FeCdGa5 (Ama2) | r2SCAN | formation energy from the elements: 0.1 eV per atom
CuGaCl4 (I-4) | PET-MAD-S 1.6 (machine-learned potential) | formation energy from the elements: -1.1 eV per atom
ordered Ba0.75Ca0.25Se (P4/mmm) | PET-OMat-S (machine-learned potential) | formation energy from the elements: -2.0 eV per atom
Mg2P2O7 (P21/c) | SCAN (remark: doubtful: it includes the strain energy of another functional's geometry) | formation energy from the elements: -2.9 eV per atom
U2Ru2Ga (P4/mbm) | PBEsol | formation energy from the elements: -0.2 eV per atom
Ba2SrRuSe6 (R-3) | PBEsol | formation energy from the elements: -1.1 eV per atom
ReSTe (Cm) | SevenNet-0 (machine-learned potential) (remark: doubtful: it includes the strain energy of another functional's geometry) | formation energy from the elements: -0.2 eV per atom
CdPtSi (Pnma) | MACE-MPA-0 (machine-learned potential) (remark: doubtful: it relaxed to a cell whose proportions differ from the given one's by over 8%) | formation energy from the elements: -0.4 eV per atom
LiVO3 (R-3) | PBEsol | formation energy from the elements: -2.4 eV per atom
Cr4GeC2As (P-6m2) | MACE-MPA-0 (machine-learned potential) | formation energy from the elements: -0.1 eV per atom
La2SbSe (Imma) | PET-OMat-S (machine-learned potential) | formation energy from the elements: -1.6 eV per atom
MoPt2Se3Te3 (P3m1) | mBEEF (remark: doubtful: it includes the strain energy of another functional's geometry) | formation energy from the elements: -0.3 eV per atom
AlB4N3P2 (Fmm2) | rev-vdW-DF2 | formation energy from the elements: -0.4 eV per atom
RhLi7 (Fm-3m) | HSE06 (remark: doubtful: it includes the strain energy of another functional's geometry) | formation energy from the elements: 0.0 eV per atom
V5Ga4 (I4/mmm) | r2SCAN | formation energy from the elements: -0.2 eV per atom
CsRbPdGe2 (P-6m2) | PET-OMat-S (machine-learned potential) | formation energy from the elements: -0.1 eV per atom
BaLaAlS4 (P21/m) | PET-MAD-S 1.6 (machine-learned potential) | formation energy from the elements: -2.2 eV per atom
TiPtNi2Ge2 (P4mm) | optB86b-vdW (remark: doubtful: it includes the strain energy of another functional's geometry) | formation energy from the elements: -0.5 eV per atom
CuAgN2C2O2 (P-1), P-1 order with 100% unlike pairs | rev-vdW-DF2 | formation energy from the elements: 0.3 eV per atom
D024 TiNi3 | TPSS (remark: doubtful: it includes the strain energy of another functional's geometry) | formation energy from the elements: -0.5 eV per atom; vs experiment: formation enthalpy -0.4374 eV/atom (298 K, direct synthesis calorimetry)
Gd4BiSbS4 (P4/mmm) | BEEF-vdW (remark: doubtful: it includes the strain energy of another functional's geometry) | formation energy from the elements: -1.4 eV per atom
Nb3Cr (P4/mmm) | HSE06 | formation energy from the elements: 0.3 eV per atom
Ru7RhNi2 (P3m1) | r2SCAN | formation energy from the elements: 0.1 eV per atom
Li3Cu7 (C2/m) | PBEsol | formation energy from the elements: 0.0 eV per atom
ZrPo (P63/mmc) | HSE06 | formation energy from the elements: -0.4 eV per atom
ordered AlP0.5As0.5 (R-3m) | PBEsol | formation energy from the elements: -0.2 eV per atom
TaW3S4Se4 (Imm2) | rVV10 | formation energy from the elements: -0.7 eV per atom
Sc4AgNi2Hg (R-3m) | BLYP (remark: doubtful: it includes the strain energy of another functional's geometry) | formation energy from the elements: -0.3 eV per atom
GdZnSi (P-6m2) | HSE06 | formation energy from the elements: -0.7 eV per atom
Ti5Mo3C2N2 (C2) | optPBE-vdW | formation energy from the elements: -0.8 eV per atom
K2Zn2STeSe (Cm) | MACE-MPA-0 (machine-learned potential) | formation energy from the elements: -0.9 eV per atom
Hf2SnSe6 (P-31m) | LDA (remark: doubtful: it includes the strain energy of another functional's geometry) | formation energy from the elements: -0.9 eV per atom